Simulation summary

VZrF₆ (I4/mmm)
functional: PBEsol
average volume per atom: 16 Å^3/atom
observed: VZrF6 (Fm-3m): volume = 16.74 Å³/atom (diffraction)

VNbO₅ (Cc), +2% [010] uniaxial strain
functional: PBEsol
average volume per atom: 11 Å^3/atom

ZrTiPd2Si2 (R3m)
functional: r2SCAN
average volume per atom: 18 Å^3/atom

C₁₀H₂F₄O₂Se (P1̄)
functional: rVV10
average volume per atom: 12 Å^3/atom

Cu₃Ta₂ (P4/nmm)
functional: PBEsol
average volume per atom: 14 Å^3/atom

niobium dioxide (I4₁/amd), under biaxial strain of -3% in the (001) plane
functional: MACE-MPA-0 (machine-learned potential)
remark: doubtful: it relaxed to a cell whose proportions differ from the given one's by over 8%
average volume per atom: 13 Å^3/atom
observed: unstrained NbO2 (I41/a): volume = 11.72 Å³/atom (diffraction)

MgTlSbBr₆ (P312)
functional: HSE06
average volume per atom: 36 Å^3/atom

B11 AuTi (P4/nmm), -1.6% [001] uniaxial strain
functional: SCAN
average volume per atom: 16 Å^3/atom
observed: unstrained AuTi (Pm-3m): volume = 17.23 Å³/atom (diffraction)

AlPtCoTa (F4̄3m)
functional: EAM (force field)
average volume per atom: 15 Å^3/atom

D022 NbPd3 (I4/mmm), +1.5% biaxial strain in the (110) plane
functional: PET-OMAD-S (machine-learned potential)
average volume per atom: 15 Å^3/atom
observed: unstrained NbPd3 (I4/mmm): volume = 14.90 Å³/atom (diffraction)

AlHg₂AgS₄ (I4̄2m)
functional: HSE06
average volume per atom: 24 Å^3/atom

cyanogen (Pbca)
functional: PET-OMat-S+D3(BJ) (machine-learned potential)
average volume per atom: 18 Å^3/atom

Nb₂Ta₂C₅ (Cm), under biaxial strain of +1.2% in the (001) plane
functional: PBEsol
average volume per atom: 12 Å^3/atom

MgTiP2O8 (C2/m)
functional: MACE-MPA-0 (machine-learned potential)
average volume per atom: 11 Å^3/atom

GaAu₄ (I4̄2m)
functional: r2SCAN
average volume per atom: 19 Å^3/atom

In₄Cu₄AgCo₃ (P3m1)
functional: PBEsol
average volume per atom: 15 Å^3/atom

Mo₂TaCN₂ (P3m1)
functional: r2SCAN
average volume per atom: 10 Å^3/atom

HfTiAu8Zn6 (Cmmm)
functional: PBEsol
average volume per atom: 16 Å^3/atom

AgLaSeSO₈ (P3m1), under biaxial strain of -1.2% in the (0001) plane
functional: PET-MAD-S 1.6 (machine-learned potential)
average volume per atom: 16 Å^3/atom

C₆Cl₄O₂ (P2₁/c), under biaxial strain of +1.5% in the (001) plane
functional: r²SCAN+rVV10
average volume per atom: 16 Å^3/atom
observed: unstrained C6Cl4O2 (P21/c): volume = 17.01 Å³/atom (100 K, diffraction)

Ni3In (Pm-3m)
functional: HSE06
average volume per atom: 13 Å^3/atom

Ni₂Pt₃Co₂ (I4mm)
functional: PBEsol
average volume per atom: 13 Å^3/atom

C40 TiSi2 (P6222), +2% biaxial strain in the (10-10) plane
functional: HSE06
average volume per atom: 14 Å^3/atom
observed: unstrained TiSi2 (Fddd): volume = 14.14 Å³/atom (diffraction)

GaCo₂PtSc₄ (R3̄m)
functional: r2SCAN
average volume per atom: 17 Å^3/atom